PBEsol predicts that SnZr2CGe2 (space group No. 119) has an E_f of 0.0 eV/atom. rev-vdW-DF2 predicts that Al3B5As8 (space group Pmm2) has an E_f of 0.4 eV/atom. PBE+SOC gives Ag3Cu3Al2 (space group No. 25) (remark: doubtful: it includes the strain energy of another functional's geometry) an E_f of 0.0 eV/atom. r2SCAN gives Pb2BiNbO6 (space group No. 123) an E_f of -1.6 eV/atom. r2SCAN predicts that PbSi2CGe2 (space group No. 44) has an E_f of 0.3 eV/atom. PBE predicts that GeSi4C5 (space group No. 119) has an E_f of -0.1 eV/atom. r2SCAN gives ScAlO3 (space group R3m) (remark: doubtful: it includes the strain energy of another functional's geometry) an E_f of -3.6 eV/atom. rev-vdW-DF2 predicts that WMoN2Br2 (space group No. 187) has an E_f of 0.0 eV/atom. PBEsol+D3(BJ) predicts that alpha-caesium lead iodide (space group No. 221) has an E_f of -1.4 eV/atom. Experiment gives CsPbI3 (Pnma) a formation enthalpy of -538.9 kJ/mol (solution calorimetry in DMSO). SevenNet-l3i5 (machine-learned potential) gives BaPbTi2O6 (space group No. 8) an E_f of -2.7 eV/atom. PBE predicts that Lu12FeNi2Ga2 (space group No. 139) has an E_f of -0.3 eV/atom. PBE+D4 gives InGaPSb (space group No. 6) an E_f of -0.1 eV/atom.